Q: What does HSE06 give for AuIF6 [R-3]?
A: The calculated band gap is 1.61 eV.

Task: estimate the HSE06+D3(BJ) result for Sn3S4Te2 [P3m1].
Answer: density of states within about 0.2 eV of the Fermi level 0.149 states/eV per atom

Task: estimate the EAM (force field) result for Ti4CoCu8Al3 [P4/mmm] (at 12 GPa).
Answer: volume 12.8 Å³/atom

Task: estimate the PBEsol result for CrVF6 [R-3].
Answer: largest spin moment on one atom 2.907 μB

Q: What does HSE06 give for Ag4InSnSb2 [P-4m2]?
A: The calculated band gap is 0.00 eV.

Task: estimate the PET-OMat-S (machine-learned potential) result for Ca4AuCu3 [Pmm2] (remark: without LO-TO splitting).
Answer: highest zone-center phonon frequency 192 cm-1

Q: What does WC give for InCuAl2O4 [P-6m2] (-2.25% uniaxial strain along [11-20])?
A: The lowest optical phonon at the zone centre (negative if imaginary) is 53.14 cm⁻¹.

Q: What does vdW-DF2 give for KAgO2 [C2/c]?
A: The energy relative to the Pmmm structure is 32.34 meV/atom.

Task: estimate the r2SCAN result for Ni4Au2CuAgPb8 [C2/m].
Answer: shortest distance from Pb to its first shell of neighbours 2.649 Å and longest distance from Pb to its first shell of neighbours 2.924 Å

Task: estimate the PBEsol result for CsAlF4 [P4/mmm].
Answer: volume 14.9 Å³/atom
When CsAlF4 (P-62m) is measured, the volume is 16.12 Å³/atom (diffraction).

Q: What does r2SCAN give for Y2Mn2Ga2B [C2/m]?
A: The density of states within about 0.2 eV of the Fermi level is 0.577 states/eV per atom.

Task: estimate the LDA result for PdCrO4 [Cmmm] (120° spiral magnetic order).
Answer: net magnetic moment 0.00 μB/atom